DFT results

Within GGA-PBEsol, trigonal In₂Al₄P₅Sb (P3m1) (ε_biax = +1% in the (101̄0) plane) is found to have a ΔE vs. the undeformed cell of 1.876 meV per atom and an average in-plane normal stress (+ tensile, − compressive) of 1.376 GPa.
Ag2FeGeSe4 (Pmn21) was studied in SevenNet-0 (machine-learned potential) (remark: not the ground state), where its bulk modulus B_0 equals 35 GPa.
Within PET-OMat-S (machine-learned potential), rhombohedral Cr₂Hf₂C₃ (R3m) is found to have a bulk modulus B_0 of 198 GPa.
Within GGA-PBEsol, tetragonal Y₂Pd₅Si₂ (P4/mmm) is found to have a frequency of the lowest Γ-point optical mode (negative values denote imaginary frequencies) of 89.77 1/cm.
Within SCAN, monoclinic SrLaSn₄ (P2/m) (remark: doubtful: it includes the strain energy of another functional's geometry) is found to have a formation enthalpy of -0.59 eV atom⁻¹.
Within GGA-PBEsol, monoclinic TaSn₂S₂Se₄ (Cm) (remark: doubtful: it includes the strain energy of another functional's geometry) is found to have a formation enthalpy of -0.52 eV atom⁻¹.
ferroelectric LiTaO₃ (R3c) was studied in HSE, where its electron effective mass m* equals 0.95 mₑ.
BaRhIrSn2 (I-4m2) was studied in SCAN (remark: doubtful: it includes the strain energy of another functional's geometry), where its formation enthalpy equals -0.59 eV atom⁻¹.
Experiment gives Pt (Fm-3m) a volume of 15.08 Å³/atom (diffraction). Within HSE, fcc Pt is found to have a volume of 15.1 Å^3/atom.
chalcopyrite MgSiN₂ (ε_biax = +1.2% in the (001) plane) was studied in GGA-PBEsol (remark: doubtful), where its directional harmonic mean hole mass ⟨1/m_h*⟩⁻¹ equals 1.378 mₑ.
In the lab, WSe2 (P63/mmc) shows a = 3.286 Å (2H) and a density of 9 g/cm³ (hexagonal). 2H-WSe₂ was studied in r2SCAN+rVV10, where its lattice parameter a equals 3.305 angstrom, its c equals 13.17 angstrom, its mass per unit volume equals 9.110 g cm⁻³, its average nearest-neighbor distance equals 2.534 angstrom, its shortest bond length from Se to its first coordination sphere equals 2.534 angstrom and its d_max from Se to its first coordination shell equals 2.534 angstrom.
Within r²SCAN, rhombohedral Co₄Al₃Si (R3) (+5.4% [11̄00]/[0001] shear strain) is found to have an average nearest-neighbor distance of 2.311 angstrom, a shortest bond length from Al to its first coordination sphere of 2.342 angstrom and a d_max from Al to its first coordination shell of 2.885 angstrom.
Within SOGGA, tetragonal Pb₄SbAsBr₂ (I4̄m2) is found to have a theoretical band-gap energy of 0.00 eV.
orthorhombic Pt₃Al (Cmmm) was studied in r²SCAN, where its volume equals 14.9 Å^3/atom.
Within DFT-LDA, orthorhombic Sc₃Ga₂Al₃P₈ (Cmm2) (ε_biax = -1.6% in the (001) plane) (remark: doubtful) is found to have a directional harmonic mean hole mass ⟨1/m_h*⟩⁻¹ of 1.129 mₑ.
hexagonal Y₃Cu₂In₃ (P6̄2m) was studied in GGA-PBEsol, where its formation enthalpy equals -0.44 eV atom⁻¹.